| Compound | Space group | Functional | Result | experimental value |
|---|---|---|---|---|
| tetragonal Ba$_{2}$O$_{6}$ScTa | P4/mmm | DFT (PBEsol) | mean electron mass 0.58 m_e | - |
| monoclinic Ba$_{2}$BiNbO$_{6}$ | C2/m | r²SCAN+D3(BJ) | calculated band gap 2.34 eV | Ba2BiNbO6 (double perovskite, R-3): band gap 2.8 eV (film, 300 K, UV-vis-NIR absorption) |